First-principles data

Experimentally, Y2SiO4Se (Pbcm) has a density of 5.187 g/cm³ (orthorhombic, calculated from X-ray cell).
Task: estimate the hybrid DFT (HSE06) result for Y2SiO4Se (No. 57).
Answer: calculated smallest direct gap 3.63 eV, calculated Eg^SOC 3.57 eV, ρ 5.16 g/cm3 and energy above the convex hull of competing phases 8 meV/atom

Q: What does hybrid DFT (HSE06) give for LiMg2AlF8 (lithium magnesium aluminum fluoride) (No. 113)?
A: The calculated VBM–CBM gap is 8.74 eV.

Experiment gives Hg6Si2O7 (C2/m) a volume of 16.74 Å³/atom (diffraction).
Task: estimate the DFT (r2SCAN) result for edgarbaileyite (Hg6Si2O7).
Answer: atomic volume 18.2 A^3/atom

Q: What does DFT (r2SCAN) give for ordered Ba0.5Ca1.5Os3Si3 (No. 99)?
A: The bulk modulus B is 43 GPa.

Task: estimate the r2SCAN+rVV10 result for MgSc4Sb4Te (No. 71).
Answer: atomic volume 25.5 A^3/atom

Task: estimate the r2SCAN+rVV10 result for a neutral S vacancy in Pb5La2S8 (C2/m) (S-rich).
Answer: E_form 2.84 eV

Q: What does r2SCAN+U give for WFe2MgSr6O14 (No. 5) (remark: the crystal is unstable)?
A: The decomposition energy per O2 released is 1.77 eV per molecule.

Q: What does DFT (r2SCAN) give for Gd3ErTi4O14 (R-3m) (remark: 4f moments left out; the magnetic order is undecided)?
A: The net magnetization is 0.32 μB/atom.